DFT results

indium gallium sulfide InGaS₂ (R3m, #160)
functional: PBEsol+D3
lowest zone-centre optic mode frequency (negative when imaginary): 59.13 1/cm

tetragonal BaO2 (I4/mmm)
functional: SCAN
volume: 16.5 Å³ per atom
expt.: volume 16.33 Å³/atom (diffraction)

TiVO4 (Cmmm), on the lattice of TiNbO4
functional: PBEsol
density of electronic states g(E) within roughly 0.2 eV on either side of the Fermi level: 0.506 states/eV per atom
spin polarization around the Fermi energy: 99.74 %
maximum atom-resolved spin moment: 0.789 μ_B

Zr4Al3C6 (P63/mmc), -1.5% uniaxial strain along [0001]
functional: AM05
density of electronic states g(E) within roughly 0.4 eV on either side of the Fermi level: 0.095 states/eV per atom